Compound & Symmetry & Case & experimental value & Method & Remark & Calculated band gap [eV] \\
\hline
tetragonal hydrogen & I4/mmm, no. 139 & at 3 GPa & H2 (solid, P63/mmc): optical gap = 10.9 eV (electronic excitation threshold at zero pressure) & HISS & - & 10.17 \\
monoclinic ordered Cs$_{0.5}$K$_{1.5}$AuP & Pm, no. 6 & - & - & LDA & - & 0.75 \\
InGaO2 & C2/c & - & - & r2SCAN & - & 0.00 \\
tetragonal ordered Ge$_{0.1}$Si$_{0.9}$ & I-4, no. 82 & - & - & B1WC & - & 1.22 \\
cubic Cs$_{2}$AuPbF$_{6}$ & Fm-3m, no. 225 & - & - & LDA+U & - & 0.00 \\
trigonal mercury oxide & P3$_{2}$21, no. 154 & +3% biaxial strain in the (11-20) plane & unstrained HgO (montroydite, Pnma): band gap = 1.9 eV & HSE12s & - & 2.76 \\
Ca3W2P6 & I4/mmm & - & - & HSE06 & - & 0.00 \\
triclinic ordered HfCl$_{2}$I$_{1.5}$Br$_{0.5}$ & P1, no. 1 & - & - & HSE06+D3 & - & 3.47 \\
tetragonal TaTiNb$_{4}$Si$_{4}$ & P4/m, no. 83 & +1% biaxial strain in the (001) plane & - & rVV10 & - & 0.00 \\
tetragonal La$_{6}$InAgZn$_{4}$ & I4/mmm, no. 139 & +2.4% uniaxial strain along [001], other dimensions held & - & HSE12 & - & 0.00 \\
hexagonal Hf$_{2}$NS & P6$_{3}$/mmc, no. 194 & - & - & revTPSS & - & 0.00 \\
4H-stannic sulfide & P6$_{3}$mc, no. 186 & - & band gap = 2.22 eV (4-layer polytype, optical absorption) & HSE06+D3(BJ) & - & 2.17 \\
orthorhombic Cd$_{2}$SnZn$_{2}$Te$_{5}$ & Imm2, no. 44 & - & - & HSE06 & - & 1.47 \\
rhombohedral ordered PbMgS$_{1.5}$Se$_{0.5}$ & R-3m, no. 166 & - & - & LDA & doubtful: the cell isn't fully relaxed & 0.37 \\
tetragonal ordered Rb$_{0.5}$Cs$_{0.5}$Ag$_{2}$P & I-4m2, no. 119 & - & - & HISS+SOC & - & 1.73 \\
rhombohedral ordered Mg$_{0.5}$Zn$_{0.5}$SnO$_{3}$ & R3, no. 146 & - & - & HSE06 & - & 3.92 \\